First-principles data

When HgKSbTe3 [Pmn21] is calculated with r2SCAN, the calculated bandgap energy is 1.22 eV.
We ran r2SCAN+U on ZnMnTi2O6 [R32] and found that its calculated bandgap energy is 2.25 eV.
We ran HSE06 on Sr3GeO5 [P4/ncc] and found that its calculated bandgap energy is 4.63 eV.
When Mg3CdPo4 [P-3m1] is calculated with HSE06 (remark: without spin-orbit coupling), the calculated bandgap energy is 0.54 eV.
When Cd2Cs4GeSiTe8 [Cc] is calculated with r2SCAN+rVV10, the calculated bandgap energy is 0.87 eV.
When Al3GaN4 [P-43m] is calculated with r2SCAN, the calculated bandgap energy is 4.00 eV. In the lab, Al0.75Ga0.25N (alloy, wurtzite, P63mc) shows a band gap of 5.25 eV (film, 300 K, deep-UV photoluminescence).
We ran HSE06 on CsNaGa2Sb8 [Pmn21] and found that its calculated bandgap energy is 0.81 eV.
When RbCl [P63/mmc] is calculated with HSE06, the calculated bandgap energy is 5.87 eV. In experiments on RbCl (Fm-3m), the band gap is 8.5 eV.